Simulation summary

formula, symmetry, system, observed, method, remark, result
CdSe2Zn, "P-4m2, No. 115", -, "CdSe2Zn (alloy, F-43m): band gap = 2.1 eV (experimental value quoted from Adachi's 2009 compilation)", r2SCAN, -, calculated Eg (direct) 1.362 eV
GeNi4Si3, "Pm, No. 6", -1.5% biaxial strain parallel to (010), -, PBE, -, distance from Si to its farthest first-shell neighbor 2.752 Å; εzz (z normal to the (010) plane) 2.042 %
ScSn2, "I41/amd, No. 141", -, -, PET-OMat-S (machine-learned potential), -, formation energy from the elements -0.48 eV per atom
Be3HgO4, "Amm2, No. 38", -, -, MACE-MPA-0 (machine-learned potential), without LO-TO splitting, highest phonon wavenumber at q = 0 (without LO–TO splitting) 928 cm-1
cadmium metaarsenate, "P-31m, No. 162", -, -, HSE06@PBE, -, calculated Eg (direct) 4.280 eV
Ge3O8Si, "Cmmm, No. 65", +0.5% biaxial strain parallel to (001), -, rigid-ion Morse (force field), -, elastic strain energy 0.678 meV atom⁻¹; average in-plane stress (tensile positive) 2.352 GPa
In7P5As2, Imm2, Imm2 order with 43% unlike pairs, -, PBEsol, -, formation energy from the elements -0.20 eV per atom
NaLiHg, P-6m2, -, -, RPBE, without LO-TO splitting, highest phonon wavenumber at q = 0 (without LO–TO splitting) 282 cm-1
AsClFeZn, "Cm, No. 8", -, -, PBE+D3(BJ), -, mean Fe-site bond distance (CN = 4) 2.427 Å
AlCuO8W2, "P2, No. 3", -, -, HSE06, -, calculated band gap 1.56 eV
strontium iron tungstate, "Fm-3m, No. 225", -, "Sr2FeWO6 (P21/c): ordered moment = 3.86 μB (for Fe, 10 K, neutron powder diffraction)", r2SCAN, -, electronic density of states near the Fermi level (within about 0.2 eV) 0.181 states/eV per atom; spin polarisation near the Fermi level -100 %; largest atomic spin magnetic moment 3.839 μ_B
AsCs2SeY, "P-6m2, No. 187", +1.6% uniaxial deformation along [11-20], -, PET-OMat-S (machine-learned potential), doubtful: it relaxed to a cell whose proportions differ from the given one's by over 8%; without LO-TO splitting, highest phonon wavenumber at q = 0 (without LO–TO splitting) 221 cm-1